formula & symmetry & system & measured & theory & result \\
\hline
Ir$_4$LiCsSi$_4$ & P4/mmm & (001) slab, terminated at a different atomic plane & - & PBE & surface energy 0.52 J/m² \\
Mg$_4$Ca$_3$Si$_4$ & Immm & - & - & LDA & formation energy -0.43 eV per atom \\
cubic perovskite HgRbF$_3$ & Pm$\bar{3}$m & - & - & r²SCAN & calculated band gap 1.13 eV \\
ThBe$_2$N$_2$ & P$\bar{3}$m1 & (01$\bar{1}$1) slab & - & r²SCAN & work function 2.66 eV \\
SnPb$_3$ & Pm$\bar{3}$m & - & - & r2SCAN+rVV10 & volume 29.7 Å³ per atom \\
tetragonal sodium tetrathiophosphate & P$\bar{4}$2$_1$c & - & band gap = 4.05 eV (powder, UV-vis diffuse reflectance) & HSE06 & calculated least direct gap 3.38 eV \\
V$_2$TaSbO$_{10}$ & P2$_1$/c & - & - & r2SCAN+rVV10 & density 4.95 g/cm³; energy above competing phases -7 meV/atom; cohesive energy 5.97 eV/atom \\
ZnSe doped to 10^16.89 cm⁻³ with nitrogen and grown at 1000 °C with the anion chemical potential a fraction 0.31 of the way from the anion-poor to the anion-rich limit & - & - & - & VASP (PBEsol) & log10 of the holes per cm³ 16.85; acceptor level 0.0820 eV; log10 of the compensating charge per cm³ 13.81; supersaturation -0.387 eV \\
GaSb doped to 10^20.7 cm⁻³ with magnesium and grown at 700 °C with the anion chemical potential a fraction 0.79 of the way from the anion-poor to the anion-rich limit & - & - & - & VASP (PBEsol with hybrid band edges) & log10 of the holes per cm³ 19.95; acceptor level 0.0102 eV; log10 of the solubility per cm³ 19.50 \\
cotunnite (lead dichloride) & Pnma & (100) slab & - & r2SCAN+rVV10 & semilocal electron affinity 3.06 eV; semilocal ionisation energy 6.47 eV \\
rock-salt AgCl & Fm-3m & - & - & the study of doping limits (r2SCAN, against HSE06's band edges) & n-type doping limit below the conduction-band bottom 0.93 eV \\
double perovskite TaScSr$_2$O$_6$ & P2$_1$/c & - & - & r2SCAN (on a learned potential's structures, which DFT didn't relax again where its forces were small, with any size correction from that potential's own relaxations) & migration barrier for interstitial Cu 0.94 eV \\
IrPS & P213 & (100) surface & - & r²SCAN & surface energy 1.67 J/m² \\
molybdomenite (lead(II) selenite) & - & - & formation enthalpy = -532.08 kJ/mol (single crystal, 298 K, solution calorimetry) & r²SCAN & formation energy -1.12 eV per atom \\
Ac$_3$Ca & Pm$\bar{3}$m & - & - & PBE & net magnetic moment 0.00 μB per atom \\
ReTm$_6$O$_{12}$ & R$\bar{3}$ & - & - & r²SCAN & elongation of the equilibrium shape 1; flatness of the equilibrium shape 1.14; share of the equilibrium shape on its main form of face 64 %; mean surface energy of the equilibrium shape 1.09 J/m²; formation energy of a 5 nm particle -3.451 eV per atom; sphericity of the equilibrium shape 0.86 \\